First-principles data

According to PET-OMat-S (machine-learned potential), Cu2CdPb in Fm-3m has an atomic volume of 19 Å3/atom. At the rev-vdW-DF2 level, Ge2Ga2Te5 in P-3m1 shows an atomic volume of 27 Å3/atom. According to MACE-MPA-0 (machine-learned potential), tetragonal Pd5CdAs in #123 (under uniaxial strain of -2.25% in the [001] direction) has an atomic volume of 17 Å3/atom. At the LDA level, trigonal TiTaTe4 in #164 (under uniaxial strain of -1.5% in the [11-20] direction) shows an atomic volume of 25 Å3/atom. At the LDA level, monoclinic Sc4GeO8 in #12 shows an atomic volume of 11 Å3/atom. At the MACE-MPA-0 (machine-learned potential) level, tetragonal TaWRu3Co3 in #99 shows an atomic volume of 13 Å3/atom. At the MACE-MPA-0+D3(BJ) (machine-learned potential) level, monoclinic Ce3SnO8 in #12 shows an atomic volume of 13 Å3/atom. At the PET-OMat-S (machine-learned potential) level, tetragonal NbZrSi2O8 in #119 shows an atomic volume of 11 Å3/atom. According to LDA, trigonal Nb2SSe2Te in #156 has an atomic volume of 21 Å3/atom. According to GGA-PBEsol, orthorhombic Sr2ZrTiO6 in #38 has an atomic volume of 13 Å3/atom. According to GGA-PBE, hexagonal Ni2Cu3Ag3 in #187 has an atomic volume of 15 Å3/atom. Experiment gives unstrained Sb (R-3m) a volume of 30.20 Å³/atom (diffraction). According to GGA-PBE, rhombohedral Sb in #166 (biaxial ε∥ = +2.25%, (11-20) plane) has an atomic volume of 33 Å3/atom. According to r²SCAN, orthorhombic SnPbZrNbO6 in #44 has an atomic volume of 14 Å3/atom. Experiment gives AlPO4 (P3121) a volume of 12.88 Å³/atom (298 K, diffraction). At the r²SCAN level, α-quartz-type AlPO4 shows an atomic volume of 13 Å3/atom. Experiment gives In2Te5 (C2/c) a volume of 35.19 Å³/atom (diffraction). At the r²SCAN level, tetragonal In2Te5 in #87 shows an atomic volume of 36 Å3/atom. According to MACE-MPA-0 (machine-learned potential), monoclinic CuZn2O3 in #8 has an atomic volume of 12 Å3/atom. At the GGA-PBE level, tetragonal CuNi6Al in #123 shows an atomic volume of 11 Å3/atom. Measurements on SnS (Pnma) find a volume of 24.31 Å³/atom (diffraction). At the PET-MAD-S 1.6 (machine-learned potential) level, orthorhombic SnS in #62 shows an atomic volume of 25 Å3/atom. According to MACE-MPA-0 (machine-learned potential), orthorhombic HfNb3O8 in #71 (biaxial ε∥ = +1.2%, (010) plane) has an atomic volume of 13 Å3/atom. According to PET-OMat-S (machine-learned potential), tetragonal BaPd2P2 in #123 has an atomic volume of 21 Å3/atom. According to GGA-PBE, tetragonal Ba2ZrNbO6 in #123 has an atomic volume of 15 Å3/atom. According to SevenNet-l3i5 (machine-learned potential), rock-salt AlP in Fm-3m has an atomic volume of 16 Å3/atom. According to rigid-ion Morse (force field), monoclinic MgZn2O3 in #8 (biaxial ε∥ = -0.75%, (001) plane) has an atomic volume of 12 Å3/atom. At the LDA level, tetragonal ScAgC2 in #129 (at p = 6 GPa) shows an atomic volume of 12 Å3/atom.